At the MACE-MPA-0 (machine-learned potential) level, TaTi₂Co₆ in C222 shows a lowest zone-centre optic mode frequency (negative when imaginary) of -60.99 cm-1.
At the GGA-PBE level, SnPbSi in C2/m shows a density of states within about 0.2 eV of the Fermi energy of 0.395 states/eV per atom.
At the rigid-ion Morse (force field) level, BaSr₂Zr₃O₉ in P-3m1 shows a bulk elastic modulus of 181 GPa.
At the GGA-PBE level, KH₃F₄ in R-3c shows a theoretical lowest direct band-gap energy E_dir of 7.299 eV.
According to GGA-PBEsol, NaLiTa₂O₆ in R3 (-3% axial strain in the [1-100] direction) has a theoretical lowest direct band-gap energy E_dir of 3.362 eV.
At the GGA-PBEsol level, stishovite (silica) in P4₂/mnm (+3% axial strain in the [100] direction) shows an atomic volume of 8.0 Å³/atom. Experiment gives unstrained SiO2 (P42/mnm) a volume of 7.77 Å³/atom (diffraction).
According to GGA-PBE, NbP in I41md (-3% biaxial strain in the (110) plane) has a strain energy E_s of 41.57 meV per atom and an average in-plane stress (σ_xx + σ_yy)/2 (tensile > 0) of -14.70 GPa.
At the GFN1-xTB (tight binding) level, In3AlN4 in Pm shows an atomic volume of 16.0 Å³/atom.
According to GFN1-xTB (tight binding), SnGeSi₈C₁₀ in Pm has a theoretical band gap E_g of 2.02 eV.
At the GGA-PBE level, AgLiClBr in P3m1 shows a hole conductivity effective mass (directional harmonic mean) of 1.272 m0.
According to SevenNet-0 (machine-learned potential), Ba₄TlCdSn₂ in R-3m has a formation enthalpy of -0.57 eV per atom.
According to mBJ, BaPbHf₂O₆ in P4/mmm has an effective mass of electrons of 0.78 m0.
At the r²SCAN level, Ruddlesden–Popper Sr3Ti2O7 in I4/mmm shows a hole conductivity effective mass (directional harmonic mean) of 1.421 m0.
According to r2SCAN+rVV10, MoAl₂ in I4/mmm (remark: doubtful: the cell is unstable against strain in DFT) has an elastic constant C11 of 112.4 GPa, an elastic constant C12 of 228.8 GPa, an elastic constant C13 of 116.0 GPa, an elastic constant C33 of 233.2 GPa and an elastic constant C44 of 86.66 GPa.
According to DFT-LDA, AuCrO2 in C2/m has a ⟨d_NN⟩ (Au site, 6-fold coordination) of 2.596 Å.
According to GGA-PBE, Cd₂LaTaN₄ in I-4m2 has a density of states within about 0.2 eV of the Fermi energy of 0.060 states/eV per atom.
According to GGA-PBE, Mo₆Cr₇ in R-3m has a formation enthalpy of 0.10 eV per atom.
At the GGA-PBEsol level, In₂PAs in I-42d (+0.8% isotropic strain within the (100) plane) shows an atomic volume of 27.0 Å³/atom.
At the SevenNet-l3i5 (machine-learned potential) level, Pd3Ru2NiSi3 in Pm shows a lowest zone-centre optic mode frequency (negative when imaginary) of 71.17 cm-1.
At the revPBE level, LaYTa₂O₈ in C2 (remark: doubtful: it includes the strain energy of another functional's geometry) shows a formation enthalpy of -3.18 eV per atom.
According to r2SCAN+SOC, Th₂Pd in I4/mcm (cell parameters taken from Th₂Cu) (remark: doubtful) has a density of states within about 0.2 eV of the Fermi energy of 1.024 states/eV per atom.
At the PBE+D3(BJ) level, WHfSe₂Te₂ in P-6m2 shows an atomic volume of 22.8 Å³/atom.
At the PET-MAD-S 1.6+D3(BJ) (machine-learned potential) level, TiSn₄S₈Se₂ in P3m1 shows a formation enthalpy of -0.74 eV per atom.
At the PET-MAD-S 1.6 (machine-learned potential) level, Hf4TaN5 in I4/mmm shows an elastic constant C44 of 62.25 GPa, a ν_VRH of 0.300, a longitudinal acoustic velocity (polycrystalline average) of 5.243 km/s, a transverse wave speed c_T in a polycrystalline solid of 2.800 km/s and an elastic Debye temperature θ_D of 413.3 K.
According to GGA-PBEsol, CoCu₂Ni in Cmmm (cell parameters taken from CoPt₂Ni) has a density of states within about 0.2 eV of the Fermi energy of 1.578 states/eV per atom, a Fermi-surface average of v_F of 1.901 10⁵ m/s, a spin polarization near E_F of -77.23 % and a maximum site-projected spin moment of 1.790 μ_B.
According to PBE+D3(BJ), HgMgS₂ in P3m1 has a formation enthalpy of -0.83 eV per atom.
According to GGA-PBE, SiGe₃O₈ in Immm (+1.5% isotropic strain within the (001) plane) has a theoretical lowest direct band-gap energy E_dir of 1.895 eV.
At the SevenNet-l3i5 (machine-learned potential) level, LiAu₂ in P-3m1 shows a lowest zone-centre optic mode frequency (negative when imaginary) of 41.70 cm-1.
According to r²SCAN, a freestanding sheet of titanium diselenide has a density of states within about 0.2 eV of the Fermi energy of 0.262 states/eV per atom.
According to PBE0@PBE, WMo3Te8 in Pmm2 (+2% biaxial strain in the (010) plane, other dimensions held) has a theoretical band gap E_g of 1.76 eV.
According to PW91, Ba₂SnTiO₆ in P4/mmm has a theoretical band gap E_g of 1.92 eV.
According to GGA-PBEsol, MnPdF₄ in Cmmm has a formation enthalpy of -1.70 eV per atom.